compound & symmetry & case & theory & remark & result & experiment \\
\hline
Ga2SeS & P-3m1 & sheet, 2 layers & HSE06@PBE & - & calculated energy band gap 2.56 eV & - \\
SnGe2SeTe2 & P3m1 & - & DFT-PBE & without LO-TO splitting & highest phonon wavenumber at q = 0 (without LO–TO splitting) 172 cm⁻¹ & - \\
gallium nitride (GaN) & - & (10-10) surface plane, slab thickness = 5.5 Å & revPBE+D3(BJ) & - & E_vac − E_CBM 3.36 eV & electron affinity = 4.06 eV ((10-10) face, scanning tunnelling spectroscopy in vacuum) \\
ordered BiSbSe0.5Te2.5 & Pm & - & DFT (LDA) & doubtful: it includes the strain energy of another functional's geometry & E_form -0.17 eV per atom & - \\
SbVSe4 & P2/m & sheet, 2 layers & PBE+D3(BJ) & - & cleaving energy 0.50 J/m2 & - \\
ordered Cd0.6Zn0.4O & R-3m & neutral O vacancy (site 2 of 3), supercell of 30 atoms & DFT-PBEsol & - & DOS near EF (about ±0.4 eV) 0.053 states/eV per atom & - \\
SnGe3AsS2Cl & Pm & - & DFT (LDA) & doubtful & electron effective mass m* 0.28 mₑ & - \\
TiSi2O6 & C222 & In-on-Ti substitution, 1 out of 4 & DFT-PBE & - & net spin magnetisation per cell 1 Bohr magnetons; largest single-site spin moment (m_max) 0.111 Bohr magnetons & - \\
MoRe & R-3m & (10-10) surface, 6.4 Å film & DFT-PBEsol & doubtful: it includes the strain energy of another functional's geometry & E_surf 3.47 J/m2 & - \\
ordered Hf0.5Zr0.5Se2 & P2/c & - & rev-vdW-DF2 & - & mean atomic volume 25.0 Å³ per atom & - \\
ordered Sn0.2Si0.8C & P3m1 & neutral C vacancy (site 3 of 5), 30-atom supercell, referenced to the pure elements & BLYP & doubtful: it includes the strain energy of another functional's geometry & energy of formation -0.03 eV & - \\
BiSbTe3 & - & 2D slab & PBE+D3(BJ) & - & ionization potential (IP) 5.08 eV & - \\